First-principles data

Formula	Space group	Functional	Remark	Highest phonon wavenumber at q = 0 (without LO–TO splitting) [cm⁻¹]	lab value
Ta4AlC3	P63/mmc	HSEsol	without LO-TO splitting	714	highest zone-centre phonon = 685 cm⁻¹ (α, highest Raman-active mode, E1g, Raman spectroscopy)
diamond cubic tin	-	MS2	without LO-TO splitting	176	Sn (diamond cubic (alpha-Sn), Fd-3m): highest zone-centre phonon = 198 cm⁻¹ (film, 300 K, Raman spectroscopy)
ErPO4	I41/amd	B3LYP	without LO-TO splitting	1052	highest zone-centre phonon = 1058 cm⁻¹ (295 K, micro-Raman)
Ba3V2O8	R-3m	PBE+U	without LO-TO splitting	840	-
anatase TiO2	I41/amd	optB88-vdW	without LO-TO splitting	611	highest zone-centre phonon = 639 cm⁻¹ (anatase, powder, Raman)
B1 rubidium iodide	-	PET-OMAD, harmonic, on a structure that the potential relaxed and DFT didn't	without LO-TO splitting	69	RbI (Fm-3m): highest zone-centre phonon = 76 cm⁻¹ (film, far-infrared transmission)
manganosite (manganese(II) oxide)	-	r²SCAN	without LO-TO splitting	236	highest zone-centre phonon = 267.8 cm⁻¹ (rock salt, paramagnetic, single crystal, 300 K, inelastic neutron scattering)
perovskite potassium cobalt fluoride	-	PBE0	without LO-TO splitting	414	highest zone-centre phonon = 422.9 cm⁻¹ (infrared reflectivity fit)